Computed values

crystal & space group & case & theory & calculated smallest direct gap [eV] & experiment \\
\hline
B2 KCl & - & (110) slab, thickness t = 10.6 Å & PBE0@PBE & 6.246 & bulk KCl (rock-salt, Fm-3m): band gap = 8.5 eV (approximate) \\
alpha-PbO2-type GeO2 & - & (001) slab, thickness t = 9.7 Å & PBE0@PBE & 4.740 & bulk GeO2 (rutile, P42/mnm): band gap = 4.68 eV (10 K, optical absorption) \\
ordered In0.5Ga0.5S & R3m & 2D sheet, number of layers: 2 & PBE+D3(BJ) & 1.520 & - \\
B2NP & R3m & (11-20) slab, thickness t = 5.8 Å & HSE06 & 2.082 & - \\
ordered In0.5Al0.5N & P3m1 & (11-20) slab, thickness t = 8.3 Å & revPBE+D3(BJ) & 1.015 & In0.5Al0.5N (alloy, wurtzite, P63mc): optical gap = 2.56 eV (film, sputtered on sapphire, degenerate n-type 10^20-10^21 cm-3, Burstein-Moss shifted) \\
zinc-blende GaP & - & (110) slab, thickness t = 11.5 Å & PBEsol+D3 & 1.656 & bulk GaP (F-43m): smallest direct gap = 2.77 eV (298 K, spectroscopic ellipsometry) \\
SnSSe & C2/m & - & LDA & 0.835 & - \\
CaFCl & P3m1 & sheet, 1 layer & GLLB-SC & 7.026 & - \\
zircon (ZrSiO4) & - & (110) slab, thickness t = 7.0 Å & LDA & 4.277 & - \\
Ta2O5 & Cmmm & (010) surface, 19.7 Å film & optB88-vdW & 1.814 & bulk Ta2O5 (Amm2): band gap = 4.0 eV (powder, diffuse reflectance) \\
PbSiCS & R3m & 2D sheet, 1L nanosheet & revPBE+D3(BJ)+SOC & 0.522 & - \\
4H-SiC & P63mc & (10-10) surface, 10.7 Å film, hydrogen-capped & HSE06@PBE & 3.568 & bulk SiC (3C, F-43m): smallest direct gap = 6.0 eV (298 K) \\
SnZnSSe & R3m & 2D sheet, number of layers: 3 & HSE06@PBE & 1.759 & - \\
ordered Sc0.5Ga0.5N & R-3m & - & LDA & 2.797 & - \\
cotunnite (PbCl2) & Pnma & - & WC & 3.877 & band gap = 4.88 eV (orthorhombic, 298 K) \\
WMoS2Te2 & Cm & 2D sheet, 1L nanosheet & LDA & 1.460 & - \\